| compound | space group | system | theory | remark | result | experiment |
|---|---|---|---|---|---|---|
| PbO | - | neutral O vacancy defect (VO) in a sheet, 36-site supercell | LDA | - | electron affinity (EA) 2.5 eV | - |
| In2GaAs2Sb | P3m1 | neutral As vacancy (next to 1 Ga and 3 In), 24-atom cell, from the pure elements | revPBE | doubtful: it includes the strain energy of another functional's geometry | defect formation energy 1.7 eV | - |
| (10-10)-oriented PtSb2 surface | P-3m1, #164 | slab thickness = 3.5 Å | optB88-vdW | doubtful: it includes the strain energy of another functional's geometry | surface energy γ 0.7 J/m² | - |
| (100)-oriented Ag3LiCl4 surface | C2/m, #12 | slab thickness = 19.1 Å | GGA-PBE | - | surface energy γ 0.2 J/m² | - |
| Mg2SSe | C2/m | neutral S vacancy, under -2.4% of biaxial strain in the (11-20) plane ({110} on the underlying cubic axes), 72-atom cell, from the pure elements | RPBE | doubtful: it includes the strain energy of another functional's geometry | defect formation energy 3.7 eV | - |
| AlGa4InSb6 | P3m1, #156 | neutral Ga vacancy defect (VGa) (site 1 of 4), 36-atom supercell, referenced to the pure elements | GGA-PBE | - | defect formation energy 2.1 eV | - |
| (110)-oriented Ca8SrBa surface | P4/m, #83 | slab thickness = 18.6 Å | GGA-PBEsol | - | work function 2.8 eV | - |
| SnVSe4 | P2/m, #10 | sheet, 1L | LDA | - | work function 5.6 eV | - |
| GaAu | Pnma, #62 | - | PBE+D4 | doubtful: it includes the strain energy of another functional's geometry | ΔE_f -0.2 eV/atom | - |
| orthorhombic GeS | - | sheet, number of layers: 2 | GGA-PBE | - | electron affinity (EA) 3.3 eV | GeS (Pnma): electron affinity 4.11 eV (photoemission ionisation energy minus band gap) |
| Cu2Sb-type MnAlGe | P4/nmm | (100) surface, 3.8 Å film | GGA-PBEsol | - | average nearest-neighbor distance 2.498 Å; film thickness t from the outermost nuclear positions 2.622 Å; closest atom–atom distance 2.491 Å | - |
| (100)-oriented YTeF surface | P4/nmm, #129 | slab thickness = 12.2 Å | GGA-PBE | - | calculated VBM–CBM gap 0.9 eV | - |
| (11-20)-oriented In2PAs surface | R3m, #160 | slab thickness = 8.5 Å | PBE+D3(BJ) | doubtful: it includes the strain energy of another functional's geometry | surface energy γ 0.7 J/m² | - |
| HgPdCs2ICl5 | I4mm, #107 | - | GGA-PBE | - | mass density 4.211 g cm⁻³; average nearest-neighbor distance 2.697 Å; lattice parameter a 7.827 Å; c-axis lattice parameter 11.29 Å; average Cl nearest-neighbor distance 2.350 Å; average I nearest-neighbor distance 2.647 Å | - |
| (001)-oriented CaC2-type BaO2 surface | - | slab thickness = 3.4 Å | r²SCAN | - | surface energy γ 0.4 J/m² | - |
| (001)-oriented SnF2 surface | P4_12_12, #92 | slab thickness = 6.3 Å | GGA-PBE | - | ionization potential (IP) 5.5 eV | - |
| delta-WN | - | N-site O (ON), substitution level 1/18 | GGA-PBEsol | - | ΔE_sub -0.3 eV | - |
| (11-20)-oriented Ge2SiC surface | P3m1, #156 | slab thickness = 7.2 Å | RPBE | - | electron affinity (EA) 4.4 eV | - |
| (100)-oriented β-MnO2 surface | P4_2/mnm, #136 | slab thickness = 11.1 Å | GGA-PBEsol | not the ground state | work function 6.9 eV | MnO2 (β, P42/mnm): work function 5.38 eV (pyrolytic, high vacuum after heat treatment) |
| (10-10)-oriented ZnMnTe2 surface | P-3m1, #164 | slab thickness = 10.7 Å | LDA | - | net spin moment 1.2 μB per atom | - |
| HfNI | R-3m | sheet, 3 layers | PBE+D3(BJ) | - | ionization potential (IP) 5.0 eV | - |
| Li6O2ClBr | P4/mmm | - | HSEsol | - | calculated largest eigenvalue gap in the neighborhood of the Fermi level 6.019 eV; calculated highest occupied to lowest unoccupied eigenvalue gap 6.019 eV | - |
| SbAs7 | Pm, #6 | As-site Si (SiAs) (site 7 of 7), substitution level 1/28 | PET-OMAD-S (machine-learned potential) | doubtful: it includes the strain energy of another functional's geometry | ΔE_sub 0.2 eV | - |
| (11-20)-oriented BiSnCuAu surface | P3m1, #156 | slab thickness = 6.7 Å | PET-OMat-S (machine-learned potential) | - | surface energy γ 0.5 J/m² | - |